Cu3BrI2 (space group Cm), Cm order
functional: r²SCAN
remark: doubtful: it includes the strain energy of another functional's geometry
configurational energy (Imm2 ordering taken as zero): 3.215 meV atom⁻¹

monoclinic NiP2 (space group C2/c), +0.8% biaxial strain in the (100) plane
functional: MACE-MPA-0+D3(BJ) (machine-learned potential)
volume: 14 Å^3/atom
experiment: unstrained NiP2 (C2/c): volume 14.50 Å³/atom (diffraction)

In<sub>7</sub>N<sub>2</sub>P<sub>3</sub>As<sub>2</sub> (space group No. 44)
functional: PBE
calculated VBM–CBM gap: 0.0 eV

Co<sub>2</sub>Pt<sub>2</sub>GaGe (space group No. 187)
functional: PBE
electronic DOS in a window of about ±0.2 eV centered on the Fermi energy: 0.842 states/eV per atom
spin polarisation of the electronic states near the Fermi level: -42.76 %
largest atomic spin magnetic moment: 1.258 μB